First-principles data

| Crystal | Symmetry | Case | Functional | Remark | Result | measured |
|---|---|---|---|---|---|---|
| monoclinic ordered Mg$_{0.2}$Zn$_{0.8}$O | C2/m | - | hybrid DFT (HSE06) | - | volume 9.7 Å³/atom | - |
| orthorhombic Cd$_{3}$TeSe$_{2}$ | Fdd2 | - | r2SCAN+rVV10 | - | energy of formation -0.65 eV/atom | - |
| hexagonal ScGdO$_{3}$ | P6$_{3}$cm | temperature: 300, grain: 20 | DFT (r2SCAN) | without scattering by spins | lattice thermal conductivity in its best direction at 300 K by the Boltzmann equation in r2SCAN 11.35 W/(m K); mean lattice thermal conductivity with one isotope of each element at 300 K by the Boltzmann equation in r2SCAN 11.17 W/(m K); lattice thermal conductivity along a at 300 K by the Boltzmann equation in r2SCAN 11.35 W/(m K); lattice thermal conductivity along b at 300 K by the Boltzmann equation in r2SCAN 11.35 W/(m K); lattice thermal conductivity along c at 300 K by the Boltzmann equation in r2SCAN 10.22 W/(m K) | ScGdO3 (Pnma): thermal conductivity 3.5 W/(m K) (350 K, 3-omega) |
| trigonal MnSb$_{2}$O$_{6}$(0001) | P321 | - | r2SCAN+U | may be polar | surface energy 1.25 J/m2 | - |
| Ho5Tl2Sb2 | Cmce | - | DFT (r2SCAN) | - | volume 27.9 Å³/atom | - |
| orthorhombic ZnCa$_{2}$O$_{3}$ | Cmc2$_{1}$ | - | DD-RSH-CAM with spin-orbit coupling | - | computed excess of the least direct gap over the band gap by DD-RSH-CAM 0.05 eV | - |
| tetragonal Nb$_{4}$TaBa$_{2}$O$_{9}$(001) | P4/mmm | - | DFT (r2SCAN) | - | surface energy 1.13 J/m2 | - |
| orthorhombic ZrSrO$_{3}$ | Pnma | - | BSE on r2SCAN | - | linear dichroism of the O K edge 1.45 Mb; depth of the O K edge's first peak under the conduction band by the Bethe-Salpeter equation 0.4 eV | - |
| AlSiP3 | Pnma | - | time-dependent r2SCAN | - | main peak of electron energy loss by TDDFT 18.8 eV | - |
| orthorhombic GaSiAs | Imm2 | - | r2SCAN+rVV10 | - | shear modulus 54 GPa; Young's modulus 131 GPa | - |
| hexagonal BaC$_{6}$ | P6$_{3}$/mmc | - | DFT (r2SCAN) | - | energy of formation -0.14 eV/atom | - |
| orthorhombic Pb$_{3}$GeO$_{8}$ | Immm | temperature: 300 | hybrid DFT (HSE06) | - | lattice thermal conductivity in its best direction at 300 K by the Boltzmann equation in HSE06 10.07 W/(m K); mean lattice thermal conductivity with one isotope of each element at 300 K by the Boltzmann equation in HSE06 8.08 W/(m K); share of the heat-carrying phonons' scattering that is by four-phonon collisions at 300 K by the Boltzmann equation in HSE06 9.9 %; free path beyond which half of the heat is carried at 300 K by the Boltzmann equation in HSE06 23.5 nm; lattice thermal conductivity along a at 300 K by the Boltzmann equation in HSE06 10.07 W/(m K); lattice thermal conductivity along b at 300 K by the Boltzmann equation in HSE06 6.54 W/(m K) | - |
| LaPdCd | P-62m | - | DFT (r2SCAN) | - | density 8.28 g/cm³; energy above competing phases -2 meV/atom; cohesive energy 3.76 eV/atom; states at Fermi level 0.70 per eV per atom | - |
| FePtSbO6 | P-31c | - | r2SCAN+U | - | free path beyond which half of the heat is carried at 300 K by the Boltzmann equation in r2SCAN+U 55.1 nm; share of the heat-carrying phonons' scattering that is by four-phonon collisions at 300 K by the Boltzmann equation in r2SCAN+U 3.5 % | - |
| La2NBr2F | Ibam | - | optB86b-vdW | - | density 5.99 g/cm³; energy above competing phases -69 meV/atom | - |
| tetragonal GaCoHf$_{4}$ | P4/mcc | - | DFT-PBEsol | - | energy of formation -0.36 eV/atom | - |
| Mn2Co3Si | P63/mmc | double counting: fixed, bands: r2scan, kelvin: 600, wavelength: 5000 | r2SCAN+DMFT at 600 K with a fixed double counting, paramagnetic, from the conductivity under 0.5 eV | - | plasma energy of the conductivity under 0.5 eV by DMFT 4.65 eV | - |
| tetragonal Ga$_{2}$Nb$_{3}$ | P4/mbm | - | DFT (r2SCAN) | - | shear modulus 107 GPa; Young's modulus 268 GPa | - |
| monoclinic CdCa$_{2}$Se$_{3}$ | Cc | - | Boltzmann equation in r2SCAN+rVV10 | - | share of the lattice thermal conductivity that is tunnelling between modes at 300 K by the Boltzmann equation in r2SCAN 9.00 %; ratio of the best direction's lattice thermal conductivity to the worst's at 300 K by the Boltzmann equation in r2SCAN 1.22; lattice thermal conductivity in its worst direction at 300 K by the Boltzmann equation in r2SCAN 1.56 W/(m K); mean width of the phonons, as a share of their frequency, at 300 K by the Boltzmann equation in r2SCAN 2.40 %; mean lattice thermal conductivity in r2SCAN with dispersion forces at 300 K 1.75 W/(m K) | - |
| Rh2O3(II)-type Al$_{2}$O$_{3}$ | - | - | Boltzmann equation in r2SCAN+rVV10 | - | share of the lattice thermal conductivity that is tunnelling between modes at 300 K by the Boltzmann equation in r2SCAN 3.80 %; ratio of the best direction's lattice thermal conductivity to the worst's at 300 K by the Boltzmann equation in r2SCAN 1.20; lattice thermal conductivity in its worst direction at 300 K by the Boltzmann equation in r2SCAN 20.87 W/(m K); mean width of the phonons, as a share of their frequency, at 300 K by the Boltzmann equation in r2SCAN 0.83 %; mean lattice thermal conductivity in r2SCAN with dispersion forces at 300 K 22.4 W/(m K) | Al2O3 (phase not stated): thermal conductivity 0.29 W/(cm K) (ceramic, 293 K, 99% pure) |
| Zr4Cu3 | I4/mmm | (107) surface | DFT (r2SCAN) | - | work function 3.79 eV | - |
| rhombohedral LaCsS$_{2}$ | R$\bar{3}$m | - | hybrid DFT (HSE06) | - | computed least direct gap 3.57 eV | - |
| cubic ordered Ge$_{0.125}$Si$_{0.875}$ | P$\bar{4}$3m | - | Boltzmann equation in r2SCAN | - | share of the lattice thermal conductivity that is tunnelling between modes at 300 K by the Boltzmann equation in r2SCAN 0.37 %; ratio of the best direction's lattice thermal conductivity to the worst's at 300 K by the Boltzmann equation in r2SCAN 1.00; lattice thermal conductivity in its worst direction at 300 K by the Boltzmann equation in r2SCAN 68.61 W/(m K); mean width of the phonons, as a share of their frequency, in r2SCAN at 300 K 0.3 %; mean lattice thermal conductivity in r2SCAN at 300 K 68.61 W/(m K) | - |
| SrBiO3 | P21/c | (111) surface | DFT (r2SCAN) | perhaps lowered by a distortion | surface energy 0.68 J/m2 | - |
| tetragonal WLu$_{2}$O$_{6}$ | P4$_{2}$/mnm | - | DFT (r2SCAN) | - | volume 12.9 Å³/atom | WLu2O6 (P2/c): volume 11.96 Å³/atom (300 K, diffraction) |
| rhombohedral Pt$_{2}$Se$_{3}$ | R$\bar{3}$m | - | DFT (r2SCAN) | - | computed band gap 0.00 eV | - |
| rhombohedral SrSiF$_{6}$ | R$\bar{3}$m | - | r2SCAN+rVV10 | - | shear modulus 37 GPa; Young's modulus 95 GPa | - |
| CaCuO2 | P4/mmm | - | Boltzmann equation in r2SCAN+U | without scattering by spins | ratio of the best direction's lattice thermal conductivity to the worst's at 300 K by the Boltzmann equation in r2SCAN+U 1.48; lattice thermal conductivity in its worst direction at 300 K by the Boltzmann equation in r2SCAN+U 7.61 W/(m K); mean lattice thermal conductivity at 300 K by the Boltzmann equation in r2SCAN+U 10.06 W/(m K); mean lattice thermal conductivity in r2SCAN+U at 300 K in grains of 50 nm 7.4 W/(m K) | - |
| orthorhombic Zr$_{5}$Si$_{2}$Sb$_{2}$ | Cmce | - | DFT (r2SCAN) | - | volume 20.9 Å³/atom | - |
| hexagonal CsV$_{3}$O$_{12}$Se$_{2}$ | P6$_{3}$ | - | r2SCAN+U | - | net moment 0.00 μB/atom | - |
| cubic Ga$_{5}$Lu$_{3}$O$_{12}$ | Ia$\bar{3}$d | - | DFT (r2SCAN) | - | shear modulus 92 GPa; Young's modulus 237 GPa | - |
| thallium iron oxide (TlFeO₃) | Pnma | - | r2SCAN+U with the gap of HSE06, with independent particles | - | film's extinction coefficient k at 193 nm 1.40; film's refractive index n at 193 nm 1.63 | - |